DFT results

- HfTaC$_2$ in R-3m: optB88-vdW volume 12 Å³ per atom
- α-germanium monotelluride, under biaxial strain of -1% in the (11-20) plane: GGA-PBEsol volume 26 Å³ per atom; vs measured: unstrained GeTe (Fm-3m): volume 26.81 Å³/atom (diffraction)
- ordered Sn$_{0.2}$Si$_{0.8}$C in I-4: MACE-MPA-0 (machine-learned potential) volume 12 Å³ per atom
- MgTi$_4$O$_8$ in R-3m: DFT-LDA volume 11 Å³ per atom